hexagonal CaCu5 in P6/mmm, #191
functional: DFT (PBEsol)
density of states within about 0.2 eV of the Fermi level: 0.429 states/eV per atom
melting point: 1265 K
experiment: melting point = 1223 K